First-principles data

Compound	Symmetry	Case	Theory	Remark	Result	experimental value
Cr$_3$Pt$_4$ intermetallic	I4/mmm	on the lattice of Cr3Rh4	r2SCAN	-	nearest-neighbor distance averaged over all atoms 2.542 angstrom; average Pt-site bond length (12 nearest neighbors) 2.670 angstrom	-
PbMgSe$_2$ (lead magnesium selenide)	Pmmn	-	rev-vdW-DF2	-	median photon energy hν for optical transitions 2.972 eV	-
LiFePb$_2$O$_6$ (lithium iron lead oxide)	I4/m	-	rMS-RPBEl	-	magnetic moment 0.18 μ_B/atom	-
MgPt2	Fd-3m	on the lattice of MgNi2	HSE06	-	DOS within ~0.2 eV of E$_F$ 0.320 states/eV per atom	-
LuGeSi	Cmcm	-	PBEsol	-	ΔE$_f$ -0.62 eV atom⁻¹	-
KSrSb (potassium strontium antimonide)	P4/nmm	-	TASK	doubtful	harmonic mean of the directional hole effective masses 1.411 mₑ	-
stannite Cu$_2$ZnSiTe$_4$	I$\bar{4}$2m	-	r2SCAN	-	calculated electronic band gap 0.50 eV	band gap 1.47 eV (stannite, 300 K, direct)
SbGaF$_6$	R$\bar{3}$	-	B1WC	-	calculated electronic band gap 5.16 eV	-
ScAl$_3$S$_4$F$_4$	P3m1	on the lattice of Al3GaS4F4	HSE06+D3	-	calculated direct band gap 4.888 eV; harmonic mean of the directional hole effective masses 2.856 mₑ; Hill-averaged shear modulus G$_H$ 12.34 GPa; Hill Young's modulus E$_H$ 32.92 GPa; elastic stiffness c11 81.81 GPa; elastic stiffness c12 35.61 GPa	-
Mn$_4$HgO$_5$ (manganese mercury oxide)	I4/m	no spin	PBEsol	-	cell volume per atom 9.4 Å^3/atom	-
Ti$_2$NiZn$_5$ intermetallic	I4/mmm	-1% biaxial strain in the (110) plane	r²SCAN+rVV10	-	cell volume per atom 13.6 Å^3/atom	-
Ti3C2Si	P63/mmc	+3% biaxial strain in the (10-10) plane	LDA	-	calculated electronic band gap 0.00 eV	unstrained Ti3C2Si (P63/mmc): band gap 0 eV (a metal, no gap)
Hf$_2$CoNi$_3$Si$_4$ (hafnium cobalt nickel silicide)	Cm	+2.25% shear strain between [001] and [010]	rSCAN	-	DOS within ~0.2 eV of E$_F$ 0.634 states/eV per atom	-
MgCd$_2$Zn$_3$S$_6$ (magnesium cadmium zinc sulfide)	P3m1	+2% biaxial strain in the (11-20) plane	HSE06	-	calculated electronic band gap 2.38 eV	-
Ca$_3$MgZn$_2$N$_2$As$_2$	Pm	-	PBEsol	-	ΔE$_f$ -0.80 eV atom⁻¹	-
B2 CoFe	-	-	HSE06	doubtful: it includes the strain energy of another functional's geometry	ΔE$_f$ -0.41 eV atom⁻¹	-
Pt$_4$Cu$_3$ intermetallic	R3	-	r2SCAN	-	a-axis length 7.138 angstrom; cell parameter along the c axis 6.604 angstrom; calculated density 16.60 g/cm³; nearest-neighbor distance averaged over all atoms 2.667 angstrom; d$_{min}$(Cu–first shell) 2.651 angstrom; maximum first-shell bond length around copper 2.718 angstrom	-
PdAu$_6$In$_2$ intermetallic	C2/m	-	SevenNet-l3i5 (machine-learned potential)	without LO-TO splitting	highest Γ-point phonon frequency 126 cm-1	-
C$_4$N$_5$Se$_3$	P$\bar{1}$	-	vdW-DF2	-	DOS within ~0.4 eV of E$_F$ 0.190 states/eV per atom	-
HfTaS₂Se₂	P3̄m1, no. 164	-	r²SCAN+rVV10	-	lowest zone-center optical phonon frequency (negative if imaginary) 23.60 cm-1	-
PtAuAg$_{10}$ intermetallic	Cm	+1.6% uniaxial strain along [010]	r2SCAN	-	maximum first-shell bond length around gold 2.937 angstrom; average Poisson strain -0.437 %	-
BiGa2FeO6	R3	-	MACE-MPA-0 (machine-learned potential)	not the ground state; without LO-TO splitting	highest Γ-point phonon frequency 608 cm-1	-
YPt$_2$Ni intermetallic	P4/mmm	-	PET-OMat-S (machine-learned potential)	-	ΔE$_f$ -0.79 eV atom⁻¹	-
Mg$_2$LuSbO$_6$	C2/m	-	PBEsol	-	average electron effective mass 0.32 mₑ	-
ZrGe$_3$O$_8$	C2/m	-	LDA	-	cell volume per atom 9.9 Å^3/atom	-
Ni$_3$PdTe$_8$ (nickel palladium telluride)	C2/m	-	HSE06	-	calculated electronic band gap 0.00 eV	-
SrLa$_2$Te$_2$F$_4$	I4/mmm	-1% uniaxial strain along [001]	PBEsol	-	cell volume per atom 20.4 Å^3/atom	-
beta-cristobalite SiO$_2$	I$\bar{4}$2d	+2.4% biaxial strain in the (100) plane	HSE06	-	average electron effective mass 0.58 mₑ	SiO2 (amorphous): electron mass 0.5 m_e (film, tunnelling effective mass, thermally grown thin oxide, Fowler-Nordheim tunnelling)
CaCu3SiGe3O12	R-3	-	PBE0	-	maximum atom-resolved spin moment 0.731 μ_B	-
CdPt$_5$Pd$_2$ intermetallic	I4/mmm	+1.8% shear strain between [001] and [100]	TASK	-	DOS within ~0.2 eV of E$_F$ 1.072 states/eV per atom	-
CsMgP	P4/nmm	-	r2SCAN	-	elastic stiffness c33 21.58 GPa; elastic stiffness c44 14.96 GPa; Poisson's ratio (Voigt–Reuss–Hill average) 0.177; longitudinal wave velocity of the polycrystalline aggregate 3.628 km s⁻¹; speed of sound (shear waves, polycrystal) 2.272 km s⁻¹; elastic-constant Debye temperature T$_D$ 241.7 K	-
HfCuIr$_2$Co$_2$Al$_2$	P$\bar{4}$m2	+1.5% biaxial strain in the (001) plane	r2SCAN	-	DOS within ~0.2 eV of E$_F$ 0.329 states/eV per atom; strain energy 5.311 meV/atom; avg. in-plane stress (+ = tension) 4.330 GPa	-